Within r2SCAN, Pb4GeSn3 (space group Cm) is found to have a density of states within about 0.2 eV of the Fermi energy of 0.149 states/eV per atom.
Within r2SCAN, NiCu (space group P4/nmm) is found to have a calculated energy band gap of 0.00 eV.
Within PBEsol, rhombohedral perovskite AlBiO3 (biaxial ε_∥ = -2.25%, (0001) plane) is found to have a directionally averaged hole effective mass (harmonic mean) of 1.644 m0, an energy relative to the unstrained structure of 15.41 meV per atom and a mean in-plane stress (negative in compression) of -9.935 GPa.
Within PBE, Ag3Pd3Fe2 (space group P4mm) is found to have a ρ of 9.981 g/cm3, an average nearest-neighbor distance of 2.736 Å, an a of 3.993 Å, a c lattice constant of 7.874 Å and a mean distance between the Pd site and its first-shell neighbors of 2.761 Å.
Within r2SCAN, CdPbTe2 (space group R-3m) (remark: without LO-TO splitting) is found to have a highest optical phonon frequency at Γ of 114 cm⁻¹.
Within PBE, RuCrAs2 (space group Pmc2_1) (at the lattice parameters of CrFeAs2) is found to have a calculated energy band gap of 0.00 eV.
Ge2Ga2Te5 (space group P-3m1) was studied in LDA, where its mean atomic volume equals 25.1 Å³/atom.
Ba2ZrSnO6 (space group Fm-3m) was studied in r2SCAN, where its mean atomic volume equals 14.5 Å³/atom.
AlSb (space group F-43m) (on the lattice of GaSb) was studied in PBEsol, where its Poisson's ratio (Hill) equals 0.296, its polycrystalline P-wave velocity equals 4.784 km/s, its polycrystalline transverse sound velocity equals 2.576 km/s and its Debye temperature from elastic constants equals 280.2 K. Experimentally, unstrained AlSb (F-43m) has a Poisson's ratio of 0.268 (isotropic average of measured elastic constants), a longitudinal speed of sound of 4.91 km/s and a transverse speed of sound of 2.84 km/s. Experimentally, unstrained AlSb (zincblende, F-43m) has a Debye temperature of 292 K (300 K).
Within PBE, TiO2 (space group P6_222) is found to have a m_e* of 1.19 m0. As measured, TiO2 (anatase, I41/amd) has an electron mass of 1 m_e (approximate).
Within PBE, CrSb2 (space group Fdd2) is found to have a magnetic moment of 0.00 μB per atom. As measured, CrSb2 (I4/mcm) has a saturation moment per atom of 0.4 μB (saturation moment).
In2GaAl2P5 (space group R3m) (+3.6% uniaxial strain along [1-100]) was studied in PBEsol, where its calculated minimum direct band gap equals 0.829 eV.
Within r2SCAN, Ni2PtGeSi2 (space group Pmm2) is found to have a formation enthalpy of -0.32 eV per atom.
Within PBE, PdTiZr2Si4 (space group Pm) (biaxial ε_∥ = -1.2%, (001) plane) is found to have a largest Zr–ligand distance in the first coordination shell of 3.299 Å and a perpendicular strain ε_⊥ along the (001) normal of 1.860 %.
Within r2SCAN, Pb5SeTe4 (space group I4/mmm) is found to have an a of 4.578 Å, a c lattice constant of 32.30 Å, a ρ of 7.975 g/cm3 and an average nearest-neighbor distance of 3.187 Å.
Pt4GeSi3 (space group Pmn2_1) was studied in PBEsol, where its a equals 7.264 Å, its cell parameter along the b axis equals 5.955 Å, its c lattice constant equals 5.630 Å, its ρ equals 12.78 g/cm3, its average nearest-neighbor distance equals 2.424 Å and its shortest Ge nearest-neighbour distance equals 2.493 Å.
Within MEAM (force field), MnFeCo2Ni4 (space group C2/m) (-1.2% uniaxial strain along [001]) is found to have a mean atomic volume of 11.2 Å³/atom.
Cd3ZnSe4 (space group I-42m) (uniaxial strain ∥ [110]: -1.6%) was studied in PBE+D3(BJ), where its calculated minimum direct band gap equals 0.675 eV.
IrPd3 (space group C2/c) (at the lattice parameters of Pd3Ni) was studied in r2SCAN, where its average nearest-neighbor distance equals 2.671 Å and its mean distance between the iridium site and the 12 closest atoms equals 2.710 Å.
Co2Ni3Si10 (space group C2/m) was studied in PET-OMat-S (machine-learned potential) (remark: without LO-TO splitting), where its highest optical phonon frequency at Γ equals 393 cm⁻¹.
NaCrSe2 (space group R-3m) was studied in PBEsol, where its magnetic moment equals 0.75 μB per atom. As measured, it has a saturation moment per atom of 0.75 μB (single crystal, in a saturating field, 2 K, SQUID magnetometry).
Within PET-OMat-S (machine-learned potential), a sheet of CuBr (on the lattice of CuI) (remark: without LO-TO splitting) is found to have a highest optical phonon frequency at Γ of 168 cm⁻¹.
Within PBE, Ti3HfSi3Ge (space group Pm) (+2% strain along [001], no Poisson relaxation) is found to have an average nearest-neighbor distance of 2.547 Å, a shortest Si nearest-neighbour distance of 2.425 Å and a largest Si–ligand distance in the first coordination shell of 2.887 Å.
Within HSE06@PBE, SnSiO4 (space group Pmn2_1) (biaxial ε_∥ = -0.5%, (001) plane) is found to have a calculated energy band gap of 3.61 eV.